Formula & Symmetry & System & Theory & Remark & Highest optical phonon frequency at Γ [cm⁻¹] & experiment \\
\hline
V5MnFe4 & No. 123 & - & PET-OMat-S (machine-learned potential) & without LO-TO splitting & 326 & - \\
Pt4AuNi5 & No. 123 & - & EAM (force field) & without LO-TO splitting & 243 & - \\
SrTiNiAs2 & No. 119 & - & DFT (r2SCAN) & without LO-TO splitting & 316 & - \\
Ti4IrZn3 & No. 47 & - & DFT (r2SCAN) & doubtful: it relaxed to a cell whose proportions differ from the given one's by over 8%; without LO-TO splitting & 314 & - \\
AgTi7 & No. 225 & - & MACE-MPA-0 (machine-learned potential) & without LO-TO splitting & 184 & - \\
YSc2ZnN & No. 123 & - & PBEsol+U+D3(BJ) & without LO-TO splitting & 484 & - \\
C5H5FIN & No. 11 & - & PET-MAD-S 1.6+D3(BJ) (machine-learned potential) & doubtful: it relaxed to a cell whose proportions differ from the given one's by over 8%; without LO-TO splitting & 3232 & - \\
BiGaO2S & No. 99 & - & DFT (LDA) & without LO-TO splitting & 522 & - \\
Ca2LaLuCu2Se6 & No. 6 & - & SevenNet-l3i5 (machine-learned potential) & without LO-TO splitting & 188 & - \\
SrSn2Te3 & No. 164 & - & PET-OMat-S (machine-learned potential) & without LO-TO splitting & 133 & - \\
NbMnNi2 & No. 139 & - & DFT-PBEsol & without LO-TO splitting & 265 & - \\
monoclinic Ba2BiTaO6 & - & +2% uniaxial deformation along [100] & DFT-PBEsol & without LO-TO splitting & 757 & - \\
Fe7Co5MnNi & No. 99 & - & PET-OMat-S (machine-learned potential) & without LO-TO splitting & 278 & - \\
Ca3Hf2S7 & No. 139 & - & MACE-MPA-0 (machine-learned potential) & without LO-TO splitting & 402 & - \\
SrGaTaO5 & No. 15 & - & DFT-PBEsol & without LO-TO splitting & 901 & - \\
Ti2CoAl5 & No. 12 & - & PET-OMat-S (machine-learned potential) & without LO-TO splitting & 389 & - \\
ordered Hg0.2Zn0.8S0.6Se0.4 & No. 119 & - & DFT-PBEsol & without LO-TO splitting & 313 & - \\
CuC2N3 & No. 63 & - & MACE-MPA-0+D3(BJ) (machine-learned potential) & doubtful: it relaxed to a cell whose proportions differ from the given one's by over 8%; without LO-TO splitting & 2365 & highest zone-centre phonon 2294 cm⁻¹ (powder, Raman and infrared spectroscopy) \\
Al2SeS & P-6m2 & - & rev-vdW-DF2 & without LO-TO splitting & 473 & - \\
Hf3Nb3Ge2Si & No. 189 & - & SevenNet-0 (machine-learned potential) & without LO-TO splitting & 399 & - \\
TaWN2 & No. 187 & (0001) plane strained biaxially by -3.6%, remaining dimensions unchanged & PET-OMat-S (machine-learned potential) & without LO-TO splitting & 522 & - \\
PbGe2Se2Te & No. 156 & - & MACE-MPA-0 (machine-learned potential) & without LO-TO splitting & 180 & - \\
KCoO2 & R-3m & - & DFT (r2SCAN) & without LO-TO splitting & 587 & - \\
Hf6RuRh & I4/mmm & - & hybrid DFT (HSE06) & without LO-TO splitting & 161 & - \\
BaMgAsO4F & No. 15 & - & SevenNet-0 (machine-learned potential) & without LO-TO splitting & 784 & - \\
CsKZn2Bi2 & P-3m1 & - & DFT (r2SCAN) & without LO-TO splitting & 158 & - \\
Hf4TaN4 & No. 87 & - & DFT-PBEsol & without LO-TO splitting & 587 & - \\
NbWMo4 & No. 65 & - & SevenNet-0 (machine-learned potential) & without LO-TO splitting & 196 & - \\
Rb2CuPo2 & No. 72 & - & PET-MAD-S 1.6 (machine-learned potential) & without LO-TO splitting & 156 & - \\
BaYNaSe3 & No. 63 & - & MACE-MPA-0 (machine-learned potential) & without LO-TO splitting & 253 & - \\
NiSi2 & No. 225 & +0.75% equibiaxial strain in (001) & WC & without LO-TO splitting & 342 & - \\
Zr4Pd5In & P4/mmm & - & SevenNet-l3i5 (machine-learned potential) & without LO-TO splitting & 194 & - \\